Calculations on the tantalum molybdenum rhenium sulfide TaMo2ReS8 (P2/m) (at 3 GPa) with r2SCAN+D3(BJ) yield an a-axis length of 5.521 Å, a b lattice parameter of 3.195 Å, a c of 11.80 Å, a mass per unit volume of 6.580 g/cc, an average nearest-neighbor distance ⟨dNN⟩ of 2.407 Å and a shortest S–X distance (X in the first shell) of 2.394 Å.
Calculations on TiIn (P4/mmm) (-0.75% uniaxial strain along [100]) with DFT-PBE yield a cell volume per atom of 19 A^3/atom.
Calculations on wurtzite InAs (P63mc) with PW91 yield a frequency of the lowest Γ-point optical mode (negative values denote imaginary frequencies) of 38.09 cm⁻¹.
With PET-MAD-S 1.6 (machine-learned potential), we obtain for In5AlP2As4 (Pm) (-0.8% biaxial strain parallel to (001)) a strain-induced change in total energy of 1.366 meV/atom and an average in-plane stress (σxx + σyy)/2 (tensile > 0) of -1.035 GPa.
With PET-MAD-S 1.6 (machine-learned potential), we obtain for the lead hafnium fluoride Pb3HfF10 (Pmmm) (remark: without LO-TO splitting) a highest-frequency Γ mode without LO–TO splitting of 523 cm⁻¹.
Calculations on Ta3NbCo8 (R3m) with PET-OMat-S (machine-learned potential) (remark: without LO-TO splitting) yield a highest-frequency Γ mode without LO–TO splitting of 357 cm⁻¹.
With PET-OMAD-S (machine-learned potential), we obtain for SnGeSSe (R3m) a cell volume per atom of 23 A^3/atom.
Calculations on SiGa (P6_3mc) with DFT-PBE yield an electronic DOS in a window of about ±0.2 eV centered on the Fermi energy of 0.428 states/eV per atom, a Fermi-surface average of vF of 8.297 10⁵ m/s and an energy relative to the I-4m2 phase of 59.30 meV/atom.
With MACE-MPA-0 (machine-learned potential), we obtain for barium aluminum niobate (Fm-3m) a Hill shear modulus of 93.32 GPa, an E_Hill of 234.1 GPa, a Voigt-Reuss-Hill Poisson ratio ν_VRH of 0.254, a longitudinal wave velocity of the polycrystalline aggregate of 6.735 km/s, a transverse sound velocity vt of the polycrystalline aggregate of 3.867 km/s and an elastic Debye temperature θD of 543.1 K.
With r2SCAN+SOC, we obtain for Ba2SnGeF8 (P4mm) a calculated smallest direct gap of 3.939 eV.
With HSE06@PBE, we obtain for Mg2BiSb3O12 (Cmm2) a calculated band-gap energy of 2.3 eV.
Calculations on ZnHgSTe (R3m) with MACE-MPA-0 (machine-learned potential) yield a Hill shear modulus of 17.11 GPa, an E_Hill of 45.57 GPa, an elastic stiffness constant C11 of 72.62 GPa, an elastic stiffness constant C12 of 33.24 GPa, an elastic stiffness constant C13 of 27.67 GPa and an elastic stiffness constant C33 of 84.75 GPa.
Calculations on the calcium palladium fluoride CaPdF6 (R-3) (ε_biax = -3% in the (0001) plane, all other strains zero) with DFT-PBEsol yield a strain-induced change in total energy of 5.554 meV/atom and an average in-plane stress (σxx + σyy)/2 (tensile > 0) of -1.443 GPa.
Calculations on sodium iron arsenide (P4/nmm) (-1% strain applied along the [001] axis) with DFT-PBE (remark: doubtful) yield a cell volume per atom of 18 A^3/atom.
Calculations on a nanosheet of TlGaSSe with DFT-PBE yield an a-axis length of 3.892 Å, an average nearest-neighbor distance ⟨dNN⟩ of 2.561 Å and an out-of-plane distance between the outermost atoms of 5.109 Å.
With SevenNet-l3i5 (machine-learned potential), we obtain for intermetallic WAg (Pmma) a cell volume per atom of 17 A^3/atom.
Calculations on intermetallic TiVZn6 (P4/mmm) (+0.5% strain applied along the [110] axis) with PET-MAD-S 1.6 (machine-learned potential) yield a cell volume per atom of 14 A^3/atom.
Calculations on GeSi3O8 (C2/m) with DFT-PBE yield a conduction-band effective mass of 0.42 m_e.
Calculations on intermetallic Al2Mo (P-3m1) with rSCAN yield an electronic DOS in a window of about ±0.2 eV centered on the Fermi energy of 0.542 states/eV per atom and a Fermi-surface average of vF of 4.380 10⁵ m/s.
With SevenNet-0 (machine-learned potential), we obtain for IrNiGeSi (P4mm) a cell volume per atom of 14 A^3/atom.
Calculations on the tantalum nitride Ta8N5 (Cmmm) with DFT-PBE yield an electronic DOS in a window of about ±0.4 eV centered on the Fermi energy of 0.470 states/eV per atom.
In the lab, Sn3N4 (Fd-3m) shows a bulk modulus of 158 GPa (powder, high-pressure X-ray diffraction in argon). Calculations on tritin tetranitride (P31c) with PET-OMAD-S (machine-learned potential) yield a bulk modulus of 128 GPa.
With DFT (r2SCAN), we obtain for Sr2NCl (R-3m) (-1% biaxial strain in the (0001) plane) a calculated smallest direct gap of 2.127 eV.
Calculations on Ga8Te2Se5S (P3m1) (-1.5% strain applied along the [11-20] axis) with PBE+D3(BJ) yield an a-axis length of 3.832 Å, a c of 32.20 Å, a mass per unit volume of 5.076 g/cc, an average nearest-neighbor distance ⟨dNN⟩ of 2.476 Å, a shortest Ga–X distance (X in the first shell) of 2.409 Å and a maximum distance from Ga to its first-shell neighbors of 2.615 Å.
Calculations on the lutetium aluminum oxide LuAl3O6 (R3) with SevenNet-0 (machine-learned potential) yield a Hill shear modulus of 97.62 GPa, an E_Hill of 250.0 GPa, an elastic stiffness constant C11 of 360.1 GPa, an elastic stiffness constant C12 of 157.1 GPa, an elastic stiffness constant C13 of 102.7 GPa and an elastic stiffness constant C33 of 285.7 GPa.
With DFT-PBE, we obtain for HfSi3O8 (C2) (+1.6% uniaxial deformation along [001], cell otherwise fixed) (remark: doubtful) a hole effective mass mh* harmonically averaged over directions of 2.071 m_e.
Calculations on InAlPSb (Pm) with DFT (LDA) yield a cell volume per atom of 26 A^3/atom.
With PET-OMat-S+D3(BJ) (machine-learned potential), we obtain for the indium gallium telluride InGa3Te4 (P3m1) an elastic stiffness constant C44 of 11.35 GPa and a Voigt-Reuss-Hill Poisson ratio ν_VRH of 0.253.
Calculations on ScRh6C2S2 (Pm) with DFT-PBEsol yield a first-shell ⟨d⟩ at the S site of 2.312 Å.
Calculations on the magnesium zinc oxide MgZnO2 (P4/mmm) with AM05 yield a formation enthalpy of -2.0 eV/atom.
Calculations on titanium(IV) oxide (P6_222) (under +4.5% shear between [1-100] and [11-20]) with PET-MAD-S 1.6+D3(BJ) (machine-learned potential) yield a strain-induced change in total energy of 2.061 meV/atom and a τ of 0.753 GPa.
Calculations on Sc3NTe3 (P-62m) with PET-OMat-S (machine-learned potential) yield an elastic stiffness constant C44 of 6.28 GPa.